Simulation summary

rev-vdW-DF2 predicts that ReSnSTe3 (P3m1) (pressure: 2 GPa) has an electronic density of states near the Fermi level (within about 0.2 eV) of 0.589 states/eV per atom.
LDA predicts that TaHfC2 (P4/mmm) (pressure: 20 GPa) has an electronic density of states near the Fermi level (within about 0.2 eV) of 0.255 states/eV per atom.
LDA gives Na5PF2 (P4/mmm) an electronic density of states near the Fermi level (within about 0.2 eV) of 0.080 states/eV per atom.
r²SCAN+rVV10 predicts that half-Heusler MnNiSb (F-43m) has an electronic density of states near the Fermi level (within about 0.2 eV) of 0.293 states/eV per atom, an average band velocity magnitude at EF of 7.618 10⁵ m/s, a near-EF spin polarization of 54.63 % and a largest single-site spin moment (m_max) of 3.957 μ_B. In the lab, MnNiSb (F-43m) shows an ordered moment of 3.85 μB (for Mn, XMCD sum rules).
revTPSS predicts that Al5CuNiPt2 (P3m1) (uniaxially strained by +1.5% along [0001]) has an electronic density of states near the Fermi level (within about 0.2 eV) of 0.448 states/eV per atom and a σ (uniaxial, tension positive) of 1.324 GPa.
GGA-PBE gives SbO2 (Fm-3m) an electronic density of states near the Fermi level (within about 0.2 eV) of 0.496 states/eV per atom and an average band velocity magnitude at EF of 3.657 10⁵ m/s.
GGA-PBEsol gives Al3Co2Mn3 (P-6m2) an electronic density of states near the Fermi level (within about 0.2 eV) of 0.730 states/eV per atom, a near-EF spin polarization of -14.93 % and a largest single-site spin moment (m_max) of 2.967 μ_B.
rVV10 predicts that Mn2SbPSe6 (R3) (+2.4% biaxial strain in the (0001) plane) has an electronic density of states near the Fermi level (within about 0.2 eV) of 0.357 states/eV per atom, a near-EF spin polarization of 94.85 %, a largest single-site spin moment (m_max) of 3.840 μ_B, a ΔE vs. the undeformed cell of 7.533 meV/atom and a ⟨σ∥⟩ (tension positive) of 2.031 GPa.
optB88-vdW gives MoTiNbN3 (Amm2) (biaxially strained by -0.8% in the (001) plane) an electronic density of states near the Fermi level (within about 0.2 eV) of 0.142 states/eV per atom, a ΔE vs. the undeformed cell of 3.192 meV/atom and a ⟨σ∥⟩ (tension positive) of -6.063 GPa.
GGA-PBEsol gives MoTaN2 (Imm2) (uniaxially strained by +2.4% along [010]) an electronic density of states near the Fermi level (within about 0.2 eV) of 0.411 states/eV per atom, a ΔE vs. the undeformed cell of 12.44 meV/atom and a σ (uniaxial, tension positive) of 16.22 GPa.
GGA-PBEsol gives epsilon-Cu3Sn (Pmmn) (-2% uniaxial strain along [001]) an electronic density of states near the Fermi level (within about 0.2 eV) of 0.262 states/eV per atom, a ΔE vs. the undeformed cell of 1.791 meV/atom and a σ (uniaxial, tension positive) of -1.773 GPa.
LDA predicts that Pt2Ge (P6_3/mmc) has an electronic density of states near the Fermi level (within about 0.2 eV) of 0.545 states/eV per atom.
revPBE gives WTi (P4/mmm) an electronic density of states near the Fermi level (within about 0.2 eV) of 1.121 states/eV per atom, an average band velocity magnitude at EF of 4.068 10⁵ m/s, a near-EF spin polarization of 1.15 % and a largest single-site spin moment (m_max) of 0.307 μ_B.
GGA-PBEsol predicts that Pt2IrPd3Ge3 (Pm) (biaxially strained by +1.5% in the (010) plane) has an electronic density of states near the Fermi level (within about 0.2 eV) of 0.379 states/eV per atom and a ⟨σ∥⟩ (tension positive) of 1.816 GPa.
r²SCAN predicts that Ga2NP (P3m1) has an electronic density of states near the Fermi level (within about 0.2 eV) of 0.062 states/eV per atom.
GGA-PBE predicts that a sheet of VS2 (remark: doubtful) has an electronic density of states near the Fermi level (within about 0.2 eV) of 0.673 states/eV per atom and a largest single-site spin moment (m_max) of 0.263 μ_B.
PBEsol+D3(BJ)+SOC predicts that NaCl-type HgS has an electronic density of states near the Fermi level (within about 0.2 eV) of 0.437 states/eV per atom and an average band velocity magnitude at EF of 6.085 10⁵ m/s.
GGA-PBE gives ZnNiTe2 (R3m) an electronic density of states near the Fermi level (within about 0.2 eV) of 0.772 states/eV per atom and an average band velocity magnitude at EF of 4.556 10⁵ m/s.
GGA-PBE predicts that Al4CuIrRu2 (Pmmm) (biaxially strained by +0.75% in the (100) plane) has an electronic density of states near the Fermi level (within about 0.2 eV) of 0.283 states/eV per atom, a ΔE vs. the undeformed cell of 1.305 meV/atom and a ⟨σ∥⟩ (tension positive) of 2.333 GPa.
PBE+D3(BJ) predicts that NbPF (P-6m2) has an electronic density of states near the Fermi level (within about 0.2 eV) of 0.423 states/eV per atom.
LDA gives NbVC2 (R-3m) (at the lattice parameters of TaNbC2) an electronic density of states near the Fermi level (within about 0.2 eV) of 0.487 states/eV per atom and an average band velocity magnitude at EF of 4.453 10⁵ m/s.
LDA gives B2 ZnLa (biaxially strained by -2% in the (111) plane) an electronic density of states near the Fermi level (within about 0.2 eV) of 0.934 states/eV per atom, an average band velocity magnitude at EF of 4.821 10⁵ m/s, a ΔE vs. the undeformed cell of 7.544 meV/atom and a ⟨σ∥⟩ (tension positive) of -2.501 GPa.
GGA-PBEsol gives B2 NbRu (Pm-3m) an electronic density of states near the Fermi level (within about 0.2 eV) of 1.532 states/eV per atom and an average band velocity magnitude at EF of 3.450 10⁵ m/s.
r²SCAN predicts that TaRuPb2O6 (Fm-3m) (pressure: 4 GPa) has an electronic density of states near the Fermi level (within about 0.2 eV) of 0.280 states/eV per atom, a near-EF spin polarization of -99.41 % and a largest single-site spin moment (m_max) of 0.782 μ_B.